Computed values

| Compound | Symmetry | Theory | Calculated band gap E$_{g}$ [eV] | observed |
|---|---|---|---|---|
| AgAl$_{5}$S$_{8}$ (silver aluminum sulfide) | No. 212 | DFT-HSE06 | 2.21 | - |
| Ag$_{3}$SbO$_{4}$ | No. 13 | DFT-r2SCAN | 0.07 | - |
| Sc$_{3}$GaAs$_{4}$ (scandium gallium arsenide) | No. 215 | G0W0 with spin-orbit coupling | 1.58 | - |
| In4Se5S | C2/m | r²SCANh | 0.46 | - |
| Cs$_{2}$Ni(CN)$_{4}$ | No. 140 | DFT-HSE06 | 2.98 | - |
| KPbBiTeO$_{6}$ | No. 3 | DFT-HSE06 | 2.55 | - |
| Rb2BaO2 | R-3m | DFT-HSE06 | 1.96 | - |
| LiGdHg$_{10}$Se$_{4}$S$_{8}$ | No. 1 | r²SCAN+rVV10 | 0.80 | - |
| NiSeO$_{4}$ | No. 63 | DFT-HSE06 | 4.37 | - |
| rock-salt ScN | Fm-3m | DFT-HSE06 | 0.91 | band gap 0.9 eV |
| Na$_{3}$SeS$_{2}$ | No. 150 | DFT-HSE06 | 1.39 | - |
| Y$_{2}$S$_{3}$ (yttrium sulfide) | No. 167 | DFT-HSE06 | 3.44 | Y2S3 (monoclinic, P21/m): band gap 2.58 eV |
| MnTi$_{3}$O$_{8}$ (manganese titanium oxide) | No. 115 | DFT-r2SCAN | 0.88 | - |
| Bi$_{9}$AuNb$_{4}$W$_{4}$O$_{36}$ | No. 6 | DFT-r2SCAN | 1.62 | - |
| NaSr$_{4}$YAlCm(BO$_{3}$)$_{6}$ | No. 1 | DFT-HSE06 | 6.43 | - |
| Ti$_{2}$Co$_{2}$GeTe | No. 115 | DFT-r2SCAN | 1.12 | - |
| SrNb$_{3}$F$_{9}$ (strontium niobium fluoride) | No. 2 | evGW0 | 3.45 | - |
| intermetallic La$_{19}$Ir$_{4}$In$_{17}$ | No. 83 | DFT-r2SCAN | 0.00 | - |
| Cd31ReTe24Se8 | Cmm2 | DFT-HSE06 | 0.90 | - |
| orthorhombic RbK3Lu3HfO7N | Pmn21 | r²SCAN+rVV10 | 3.28 | - |
| Sr$_{3}$(CN$_{2}$)$_{2}$Te | No. 58 | DFT-HSE06 | 3.17 | - |
| La$_{2}$ScZrSnSiN | No. 12 | DFT-r2SCAN | 0.00 | - |
| Mg2PN3 | P42/mnm | DFT-r2SCAN | 4.25 | Mg2PN3 (Cmc21): band gap 5.3 eV (powder, N K-edge X-ray emission and absorption spectroscopy) |
| BaNi7Co2O18 | C2/m | r²SCAN+U+rVV10 | 1.50 | - |
| Ca$_{3}$GeSe$_{3}$S | No. 82 | G0W0 with spin-orbit coupling | 2.18 | - |
| C$_{3}$H$_{10}$PO$_{3}$N | No. 4 | r²SCAN+rVV10 | 6.27 | - |
| Zn$_{19}$Ge(CN$_{2}$)$_{20}$ | No. 1 | DFT-HSE06 | 4.27 | - |
| Ag2Te | P212121 | r²SCAN+rVV10 | 0.00 | Ag2Te (P21/c): band gap 0.06 eV |
| GeSiS$_{4}$ | No. 82 | an optimally tuned hybrid with spin-orbit coupling | 4.28 | - |
| HgZnBeTe$_{3}$ (mercury zinc beryllium telluride) | No. 20 | DFT-HSE06 | 1.97 | - |
| CdZn3Te4 | I-42m | DD-RSH-CAM with spin-orbit coupling | 2.22 | - |
| BaPdCl$_{4}$ (barium palladium chloride) | No. 36 | DFT-HSE06 | 3.07 | - |